InGaAl3P5 in No. 44, (100) surface plane, 3.9 Å thin film; HSE06; electron affinity: 3.49 eV
Hg2Zn3S4Se in No. 119, (100) surface plane, 5.9 Å thin film; r2SCAN; electron affinity: 4.16 eV
NaGaO2 in I-42d, (110) surface, 3.7 Å film; SCAN; electron affinity: 2.11 eV
Rb3RhH6 in No. 225, (110) surface plane, 6.1 Å thin film; optB86b-vdW; electron affinity: 1.88 eV
monoclinic aluminum niobate, (110) surface plane, 3.6 Å thin film; PBEsol; electron affinity: 3.53 eV
GeSi5C2 in No. 156, (11-20) surface plane, 8.4 Å thin film; HSE06 (remark: doubtful: this k-mesh is coarse for a metal); electron affinity: 4.44 eV
RaAgPoF in No. 129, (100) surface plane, 9.4 Å thin film; HSE06; electron affinity: 2.65 eV
HfNAt in Pmmn, sheet, 1 layer; rVV10; electron affinity: 3.97 eV
ZnVO3 in No. 63, (010) surface plane, 20.3 Å thin film; HSEsol; electron affinity: 3.92 eV
In4Se3S in No. 6, two-dimensional (2D) nanosheet, number of layers: 1; SCAN+rVV10 (remark: doubtful); electron affinity: 4.31 eV
indium tantalate in No. 65, (100) surface plane, 13.5 Å thin film; HISS; electron affinity: 5.75 eV
Ba2CaB2S6 in No. 12, (100) surface plane, 9.9 Å thin film; PBEsol; electron affinity: 2.24 eV
WMo2AlN4 in P3m1, (11-20) surface, 5.9 Å film; r2SCAN+SOC; electron affinity: 3.75 eV
MgCd2Sn2Se5 in No. 160, (11-20) surface plane, 4.1 Å thin film; r2SCAN; electron affinity: 3.36 eV
copper(III) oxide in No. 43, (010) surface plane, 11.9 Å thin film; LDA+U; electron affinity: 7.08 eV
BaWN3 in C2/m, (010) surface, 7.7 Å film; PBEsol; electron affinity: 2.01 eV
Ta2SnO6 in C2/m, (110) surface, 10.6 Å film; BEEF-vdW; electron affinity: 4.56 eV
Ca2CdI6 in No. 12, two-dimensional (2D) nanosheet, number of layers: 1; HISS; electron affinity: 3.36 eV
Al2PAs in No. 29, (100) surface plane, 10.2 Å thin film; PBEsol; electron affinity: 4.30 eV
germanium selenide in No. 166, two-dimensional (2D) nanosheet, 2-layer slab; LDA; electron affinity: 4.01 eV; vs experiment: GeSe (Pnma): electron affinity 4.27 eV (ionisation energy less the band gap)
NbPo2H in No. 160, two-dimensional (2D) nanosheet, 2-layer slab; r2SCAN+D3(BJ); electron affinity: 3.50 eV
AlZrTaO6 in No. 102, (100) surface plane, 9.3 Å thin film; r2SCAN+D3(BJ)-ATM; electron affinity: 4.38 eV
TlGaO2 in No. 46, (010) surface plane, 4.0 Å thin film; PBEsol; electron affinity: 3.28 eV
Cd3Zn2S3Te2 in No. 8, (010) surface plane, 6.3 Å thin film; AM05; electron affinity: 3.52 eV
CdHg4S5 in No. 8, (010) surface plane, 6.2 Å thin film; r2SCAN; electron affinity: 4.53 eV
HfZrSSe3, neutral Zr vacancy (VZr) in a sheet, 48-atom supercell; HSE06 (remark: doubtful); electron affinity: 4.77 eV
MgCd4Te5 in R3m, (11-20) surface, 9.2 Å film; HISS; electron affinity: 3.47 eV
alumina in No. 14, (010) surface plane, 6.0 Å thin film; PBEsol; electron affinity: 3.92 eV; vs experiment: Al2O3 (amorphous): electron affinity 3 eV
NaBeP in No. 129, (100) surface plane, 13.1 Å thin film; PBEsol; electron affinity: 2.33 eV
CsPO2H2 in Pnma, (010) surface, 9.9 Å film; HSE06; electron affinity: 0.62 eV
potassium hexafluoroosmate(V) in No. 148, (11-20) surface plane, 3.8 Å thin film; r2SCAN; electron affinity: 5.67 eV
Bi3SbS6, (110) film, about 8 Å thick (on the ordered crystal's own axes); HSE06; electron affinity: 4.21 eV